Simulation summary

Q: What does DFT (PBEsol) give for CaCdV₂O₇ (space group C2)?
A: The mean atomic volume is 14.3 Å^3/atom.

Q: What does rev-vdW-DF2 give for Nb₃Te₂ (space group I4/mmm) (+2% biaxial strain in the (001) plane)?
A: The mean atomic volume is 23.6 Å^3/atom.

Task: estimate the r2SCAN meta-GGA result for HfZrCuIn (space group I4/mmm) (at 15 GPa).
Answer: mean atomic volume 17.3 Å^3/atom

Q: What does DFT (PBEsol) give for SrCaSSe (space group R3m)?
A: The mean atomic volume is 26.0 Å^3/atom.

Q: What does r2SCAN meta-GGA give for Sc₂Ag₂AlGa (space group Amm2)?
A: The mean atomic volume is 18.6 Å^3/atom.

Q: What does optB88-vdW give for CdSn₄SeTe₄ (space group I4mm)?
A: The mean atomic volume is 32.4 Å^3/atom.

Task: estimate the PET-OMAD-S (machine-learned potential) result for Ag2O (space group Imma).
Answer: mean atomic volume 15.8 Å^3/atom
When Ag2O (Pn-3m) is measured, the volume is 17.50 Å³/atom (diffraction).

Q: What does r2SCAN meta-GGA give for AgCd₂AlSe₄ (space group I4̄) (at 2 GPa)?
A: The mean atomic volume is 25.8 Å^3/atom.

Q: What does HSE06 hybrid DFT give for ZrCr₂Mn (space group F4̄3m)?
A: The mean atomic volume is 13.2 Å^3/atom.

Task: estimate the AM05 result for Ti5Ru3 (space group P4/mmm).
Answer: mean atomic volume 14.5 Å^3/atom

Q: What does HSE03 give for Pt2PdSn (space group P4/mmm)?
A: The mean atomic volume is 16.1 Å^3/atom.

Task: estimate the r2SCAN meta-GGA result for KNaTl2O2 (space group Cm).
Answer: mean atomic volume 22.0 Å^3/atom

Q: What does HSE06 hybrid DFT give for CdZnSi2As4 (space group I-4) (-1% biaxial strain in the (100) plane)?
A: The mean atomic volume is 22.6 Å^3/atom.

Q: What does r2SCAN meta-GGA give for In₃GaP₂Sb₂ (space group C2) (+1% biaxial strain in the (100) plane)?
A: The mean atomic volume is 28.8 Å^3/atom.

Task: estimate the r2SCAN meta-GGA result for Ti₂MoZr₆N₃ (space group C2/m) (-3% uniaxial strain along [010]).
Answer: mean atomic volume 16.6 Å^3/atom

Task: estimate the r2SCAN+rVV10 result for Ba2SeTe (space group R-3m).
Answer: mean atomic volume 39.5 Å^3/atom